Q: What does r2SCAN+U+rVV10 give for trigonal V2WBr12 [P-31m, No. 162]?
A: The density is 4.84 g/cm³ and the energy above competing phases is 3 meV/atom.

Q: What does r2SCAN+U give for MnS2O7 [C2]?
A: The magnetic moment is 0.0 μB/atom.

Task: estimate the optB86b-vdW result for LiErTe2 [R-3m] (remark: 4f moments left out).
Answer: magnetic moment 0.0 μB/atom

Task: estimate the r²SCAN result for VMoN2 [P63/mmc].
Answer: density 7.63 g/cm³, cohesive energy 5.88 eV/atom and states at Fermi level 0.36 per eV per atom

Task: estimate the r2SCAN+U result for monoclinic Fe6O(PO4)4(OH)2·H2O [C2, No. 5].
Answer: magnetic moment 0.0 μB/atom

Task: estimate the HSE result for tetragonal BiCuOTe (bismuth copper oxytelluride) [P4/nmm, No. 129].
Answer: theoretical least direct gap 0.80 eV

Q: What does r2SCAN+U give for monoclinic NaScV3O5 [P2/m, No. 10]?
A: The theoretical least direct gap is 1.67 eV.

Q: What does r²SCAN give for monoclinic Na2PbO3 (sodium plumbate) [C2/c, No. 15]?
A: The volume is 13 Å³/atom.

Q: What does a study of an altermagnet's splitting in HSE06 (with PBEsol's k-mesh correction) give for manganese titanate-II (remark: from a coarse k-mesh)?
A: The mean altermagnetic splitting in HSE06 is 0.022 eV.

Q: What does HSE give for BiTaO4 [Cmc21]?
A: The theoretical band gap is 4.0 eV.
As measured, BiTaO4 (P-1) has a band gap of 3.06 eV (powder, UV-vis diffuse reflectance).

Q: What does r²SCAN give for trigonal LiInF4 [P312, No. 149]?
A: The formation energy is -2.9 eV/atom.

Q: What does r²SCAN give for trigonal Ba3CdOs2O9 [P-3m1, No. 164]?
A: The largest atomic moment is 1.15 μB, the magnetisation is 0.00 T and the lead of parallel spins over the best other order is -441 meV per magnetic atom.

Task: estimate the r²SCAN result for monoclinic CuVO2 [C2/m, No. 12].
Answer: density 5.55 g/cm³, energy above competing phases 119 meV/atom and cohesive energy 5.42 eV/atom

Q: What does DFT-LDA give for cubic Zr3Zn [Pm-3m, No. 221]?
A: The volume is 19 Å³/atom.

Q: What does r2SCAN+rVV10 give for orthorhombic GdOsC2 [Amm2, No. 38]?
A: The formation energy is -0.1 eV/atom.

Task: estimate the r²SCAN result for cubic YbPaOs2 [Fm-3m, No. 225].
Answer: magnetic moment 0.0 μB/atom

Task: estimate the r²SCAN result for tetragonal CsIr2SiAs [I4mm, No. 107].
Answer: volume 24 Å³/atom

Q: What does r²SCAN give for orthorhombic Ba4GeSiO4 [Pmn2_1, No. 31]?
A: The shear modulus is 23 GPa and the Young's modulus is 58 GPa.

Q: What does r²SCAN give for Li2BaOs2O7 [I4/mmm]?
A: The magnetic moment is 0.0 μB/atom.

Task: estimate the HSE06, on the structure from HSEsol, of the electrons alone, at long wavelengths result for tetragonal Be5Ga4B6S20 [I-4, No. 82].
Answer: refractive index in HSE06 2.411 and birefringence in HSE06 0.061

Task: estimate the r2SCANh result for monoclinic BaBe4O5 [C2, No. 5].
Answer: formation energy -2.9 eV/atom

Q: What does r²SCAN give for trigonal Ag7Cr2F9 [P-3, No. 147]?
A: The density is 6.39 g/cm³, the energy above competing phases is 73 meV/atom, the cohesive energy is 3.67 eV/atom and the states at Fermi level is 0.06 per eV per atom.

Q: What does r2SCAN+U give for CsMnNbO4 [I-4]?
A: The density is 3.51 g/cm³ and the energy above competing phases is 69 meV/atom.

Task: estimate the r²SCAN result for hexagonal Gd3Ir2In3Bi [P-6, No. 174].
Answer: largest atomic moment 7.10 μB, magnetisation 1.20 T, size of the spin polarisation at Fermi level 11 % and lead of parallel spins over the best other order 1 meV per magnetic atom